{"compound": "tetragonal B2 Rh5 Sc2 Si1", "space_group": "P4/mbm", "system": "substitutional germanium impurity at the silicon site (Ge_Si), 1 out of 4", "method": "r²SCAN", "cell length a [Å]": 9.111, "unit-cell edge length c [Å]": 3.117, "doped-site bond distance d_avg, averaged over the 8 nearest neighbours [Å]": 2.602, "per-atom volume change ΔV/V_0 [%]": 0.522}
{"compound": "rhombohedral B2 La1 O6 Sc1", "space_group": "R-3", "system": "substitutional strontium impurity at the lanthanum site (Sr_La), 1 out of 4", "method": "r²SCAN", "cell length a [Å]": 4.987, "unit-cell edge length c [Å]": 16.57, "doped-site bond distance d_avg, averaged over the 6 nearest neighbours [Å]": 2.534, "per-atom volume change ΔV/V_0 [%]": 0.665}
{"compound": "orthorhombic Bi1 Mg5 Rh6", "space_group": "Cmmm", "method": "r²SCAN", "cell length a [Å]": 4.433, "lattice parameter b [Å]": 13.26, "unit-cell edge length c [Å]": 6.254, "ρ_calc [g/cc]": 8.562, "average nearest-neighbor distance [Å]": 2.679, "minimum atomic pair distance r_min [Å]": 2.657}
{"compound": "orthorhombic Al4 Cu1 Ni3", "space_group": "Pmmm", "system": "substitutional gold impurity at the copper site (Au_Cu), 1 out of 4", "method": "r²SCAN", "cell length a [Å]": 2.905, "lattice parameter b [Å]": 4.099, "unit-cell edge length c [Å]": 8.201, "doped-site bond distance d_avg, averaged over the 14 nearest neighbours [Å]": 2.732, "per-atom volume change ΔV/V_0 [%]": 1.761}
{"compound": "trigonal ordered Sn0.25Ge0.6875Si0.0625", "space_group": "P3m1", "method": "r²SCAN", "cell length a [Å]": 4.147, "unit-cell edge length c [Å]": 27.49}
{"compound": "hexagonal Al1 Hf1 Pt1", "space_group": "P-62c", "method": "r²SCAN", "cell length a [Å]": 7.112, "unit-cell edge length c [Å]": 7.134, "measured": "a = 7.092, c = 7.115 Å (polycrystal, X-ray powder diffraction)"}
{"compound": "Mg3Au12In", "space_group": "P4/mmm", "system": "Li substituting for Au (site 4 of 5), 1 in 24", "method": "r²SCAN", "cell length a [Å]": 4.072, "unit-cell edge length c [Å]": 16.89, "doped-site bond distance d_avg, averaged over the 12 nearest neighbours [Å]": 2.882, "per-atom volume change ΔV/V_0 [%]": -0.481}
{"compound": "Ba4Se3Te", "space_group": "Pmmm", "method": "r²SCAN", "cell length a [Å]": 4.766, "lattice parameter b [Å]": 6.769, "unit-cell edge length c [Å]": 9.558, "ρ_calc [g/cc]": 4.921, "average nearest-neighbor distance [Å]": 3.337, "mean separation ⟨d⟩ between barium and its 6 closest neighbors [Å]": 3.379}